DFT results

According to GGA-PBEsol, Zn₆TeS₂Se₃ [C2] has a formation enthalpy of -0.65 eV/atom.

At the GGA-PBE level, InGa₃S₆ [R3] (remark: doubtful: the gap is so narrow that the bands may be inverted) shows an average electron effective mass of 0.05 mₑ.

According to LDA, α-NaS(101̄0) [P6̄2m] (17.7 Å film) has a conduction band minimum below the vacuum level of 3.75 eV.

At the HSE06@PBE level, a (001) slab of paratellurite (TeO₂) (9.3 Å film) shows a calculated E_g (direct) of 4.036 eV. As measured, bulk TeO2 (alpha-TeO2 (paratellurite), P41212) has a smallest direct gap of 3.79 eV (powder, diffuse reflectance spectroscopy).

According to GGA-PBE, CuSe₂(100) [Pnnm] (7.6 Å film) has a D(E) averaged from about 0.2 eV below to about 0.2 eV above E_F of 0.638 states/eV per atom.

According to r²SCAN, Zr₂NbMoC₄(010) [C2/m] (8.0 Å film) has a work function φ of 3.41 eV.

According to WC, GaPO₄(100) [I4̄] (4.9 Å film) (remark: doubtful: it includes the strain energy of another functional's geometry) has an E_surf of 0.88 J m-2.

According to PET-OMAD-S (machine-learned potential), SiGe2C [P-4m2] has a Ge₃C–Si₃C mixing energy (P4̄m2 endmembers as reference) of 68.14 meV per atom.

At the GGA-PBEsol level, rock-salt SrSe(110) (8.8 Å film) shows a calculated E_g (direct) of 1.971 eV. When bulk SrSe (NaCl type, Fm-3m) is measured, the smallest direct gap is 4.47 eV (single crystal, 2 K, direct gap at X point).

At the LDA level, a (110) slab of hawleyite (CdS) (10.4 Å film) shows a conduction band minimum below the vacuum level of 4.74 eV. In the lab, CdS (P63mc) shows an electron affinity of 4.8 eV (single crystal, photoemission).

At the GGA-PBEsol level, the (010) surface of HfTiS4 [Pc] (11.9 Å film) shows a conduction band minimum below the vacuum level of 5.36 eV.

According to r²SCAN, the (001) surface of orthorhombic MnP [Pnma] (11.7 Å film) (remark: doubtful) has a work function φ of 5.09 eV.

According to SevenNet-l3i5 (machine-learned potential), ScZr₄AlN₂ [P6̄m2] has a formation enthalpy of -1.03 eV/atom.

At the LDA level, ZrTe2 [P-3m1] shows a D(E) averaged from about 0.4 eV below to about 0.4 eV above E_F of 0.367 states/eV per atom.

At the WC level, Sc₄AlGaN₆ [Cmmm] (remark: doubtful: it includes the strain energy of another functional's geometry) shows a Sc₂GaN₃–Sc₂AlN₃ mixing energy (I4/mmm endmembers as reference) of 1.790 meV per atom.

At the r2SCAN+D3(BJ) level, VMoO5 [P4/n] shows a formation enthalpy of -2.31 eV/atom.

At the GGA-PBEsol level, a neutral Ca vacancy (site 1 of 3) in rhombohedral Ca3SiO5 [R3m] (27-atom cell) shows a net magnetic moment of the simulation cell (spin only) of 2 μ_B and a highest spin magnetic moment among all atomic sites of 0.506 μ_B.

At the GGA-PBEsol level, WMoO6 [P4mm] shows a cell parameter a of 5.304 angstrom and a c of 3.964 angstrom.

According to GGA-PBEsol, TaNbC [P3m1] has a volume of 13.7 Å³ per atom.

According to HSE06@PBE, O_{Cl} (site 2 of 4) in SbI₃Cl₈ [P1̄] (1 in 24) (remark: doubtful) has a calculated largest spacing between adjacent energy levels near the Fermi level of 1.178 eV.

According to GGA-PBEsol, a (100)-cut slab of RuB₂ (about 7 Å thick, with Ir for the outermost Ru) has a D(E) averaged from about 0.2 eV below to about 0.2 eV above E_F of 0.310 states/eV per atom.

According to GGA-PBE, Vac_{H} (q = 0) (site 2 of 2) in a sheet of CaH₄CdO₄ (20-atom cell) has a net magnetic moment of the simulation cell (spin only) of 1 μ_B and a highest spin magnetic moment among all atomic sites of 0.421 μ_B.

According to GGA-PBE, NaLiSe(110) [F4̄3m] (9.2 Å film) (remark: doubtful: the cells may differ in a second way, such as a distortion that only some of them made, so their differences needn't come from the stated change) has an IP of 4.42 eV.

According to r²SCAN, the (11-20) surface of GaSe [P63/mmc] (9.6 Å film) (remark: doubtful: it includes the strain energy of another functional's geometry) has an E_surf of 0.40 J m-2.